Computed values

Calculations on YFClI (R3m) with r2SCAN+D3(BJ) yield a volume of 24.6 Å³/atom.

With PET-MAD-S 1.6 (machine-learned potential), we obtain for SnC (Imm2) a volume of 16.0 Å³/atom.

Calculations on ordered Ge$_{2.5}$Si$_{0.5}$N$_{4}$ (R$\bar{3}$m) with PET-MAD-S 1.6 (machine-learned potential) yield a volume of 9.6 Å³/atom.

With PET-MAD-S 1.6 (machine-learned potential), we obtain for NaLiTe (F-43m) a bulk modulus of 23 GPa.

Calculations on antiperovskite Sr$_{3}$PbO with DFT-r2SCAN yield a lattice constant a of 5.167 Å, a density of 5.850 g/cm³, a mean distance to the nearest neighbour of 2.798 Å and a mean distance from O to its 6 nearest neighbours of 2.584 Å. In experiments on it, a = 5.151 Å (cubic antiperovskite).

With PET-OMAD-S (machine-learned potential), we obtain for Sc$_{2}$MoAl$_{2}$Ga (C2/m) a volume of 17.5 Å³/atom.

Calculations on YTlSe2 (P63/mmc) (-2% biaxial strain in the (0001) plane) with DFT-PBEsol yield a calculated band gap of 1.00 eV.

Calculations on Sb$_{2}$Ga$_{2}$S$_{5}$Se (C2) with DFT-PBEsol yield a mean electron mass of 0.46 m_e.

Calculations on rhombohedral LaNiO$_{3}$ with MS0 (remark: doubtful) yield an energy of formation of -2.52 eV/atom.

Calculations on Ag$_{3}$As (Pmmn) with DFT-r2SCAN yield a volume of 17.8 Å³/atom.

With MACE-MPA-0 (machine-learned potential), we obtain for ordered Cs$_{0.2}$K$_{0.8}$H (C2/m) a bulk modulus of 20 GPa.

Calculations on ZrTa$_{2}$TiSi$_{2}$ (Cm) with r2SCAN+SOC yield a volume of 16.6 Å³/atom.